Crystal  Symmetry  Theory  Remark  Result  experiment
Cd2Zn2SeTe3  R3m  Stillinger-Weber (force field)  -  G_H 22.18 GPa; polycrystalline Young's modulus (Hill) 57.92 GPa; single-crystal elastic constant C11 83.52 GPa; single-crystal elastic constant C12 35.44 GPa; single-crystal elastic constant C13 31.95 GPa; single-crystal elastic constant C33 81.73 GPa  -
Ta2NbWO8  P-1  MACE-MPA-0 (machine-learned potential)  doubtful: it relaxed to a cell whose proportions differ from the given one's by over 8%  G_H 56.21 GPa; polycrystalline Young's modulus (Hill) 153.5 GPa; maximum phonon frequency at Γ (simulation cell) 621.2 cm⁻¹; alloy formation enthalpy from the C2/m parent compounds Nb3WO8 and Ta3WO8 -18.38 meV per atom; Voigt-Reuss-Hill Poisson ratio ν_VRH 0.365; speed of sound (longitudinal, polycrystalline) 5.549 km/s  -
Al5P2As3  R3m  MACE-MPA-0+D3(BJ) (machine-learned potential)  -  G_H 37.36 GPa; polycrystalline Young's modulus (Hill) 98.86 GPa; single-crystal elastic constant C11 151.5 GPa; single-crystal elastic constant C12 67.66 GPa; single-crystal elastic constant C13 58.43 GPa; single-crystal elastic constant C33 166.8 GPa  -
YTaO4  P21  MACE-MPA-0 (machine-learned potential)  -  G_H 76.65 GPa; polycrystalline Young's modulus (Hill) 197.8 GPa  YTaO4 (P2/c): Young's modulus = 182 GPa (film, nanoindentation)
Pt3Au2Ag  Amm2  EAM (force field)  -  G_H 44.37 GPa; polycrystalline Young's modulus (Hill) 124.2 GPa  -
Mo2SeTe3  P21/m  rev-vdW-DF2  -  G_H 30.64 GPa; polycrystalline Young's modulus (Hill) 73.63 GPa  -
Ti2ZrCN2  I4mm  PET-OMat-S (machine-learned potential)  -  G_H 159.1 GPa; polycrystalline Young's modulus (Hill) 392.5 GPa; single-crystal elastic constant C11 464.5 GPa; single-crystal elastic constant C12 168.0 GPa; single-crystal elastic constant C13 127.9 GPa; single-crystal elastic constant C33 436.5 GPa  -
Ta3Nb3C5N  C2  PET-OMat-S (machine-learned potential)  -  G_H 135.9 GPa; polycrystalline Young's modulus (Hill) 347.6 GPa; maximum phonon frequency at Γ (simulation cell) 750.9 cm⁻¹; Voigt-Reuss-Hill Poisson ratio ν_VRH 0.279; speed of sound (longitudinal, polycrystalline) 6.610 km/s; polycrystalline shear wave velocity 3.659 km/s  -
InGaAl2Se2S4  Pm  PET-OMat-S (machine-learned potential)  -  G_H 12.35 GPa; polycrystalline Young's modulus (Hill) 31.83 GPa; maximum phonon frequency at Γ (simulation cell) 434.6 cm⁻¹; alloy formation enthalpy from the Pm parent compounds InGaAl2Se6 and InGaAl2S6 9.606 meV per atom; Voigt-Reuss-Hill Poisson ratio ν_VRH 0.288; speed of sound (longitudinal, polycrystalline) 3.482 km/s  -
In2AlN3  Cm  PET-OMat-S (machine-learned potential)  -  G_H 70.17 GPa; polycrystalline Young's modulus (Hill) 180.2 GPa; Voigt-Reuss-Hill Poisson ratio ν_VRH 0.284; estimated Vickers hardness (empirical correlation) 10.60 GPa; speed of sound (longitudinal, polycrystalline) 6.285 km/s; polycrystalline shear wave velocity 3.454 km/s  -
rhombohedral GeSe  -  PET-OMAD-S (machine-learned potential)  -  G_H 26.05 GPa; polycrystalline Young's modulus (Hill) 64.27 GPa; single-crystal elastic constant C11 98.02 GPa; single-crystal elastic constant C12 27.14 GPa; single-crystal elastic constant C13 29.68 GPa; single-crystal elastic constant C33 36.61 GPa  -
Ge3As4  P-43m  r²SCAN  -  G_H 35.36 GPa; polycrystalline Young's modulus (Hill) 87.57 GPa; single-crystal elastic constant C11 92.24 GPa; single-crystal elastic constant C12 37.60 GPa; single-crystal elastic constant C44 42.01 GPa; Voigt-Reuss-Hill Poisson ratio ν_VRH 0.238  -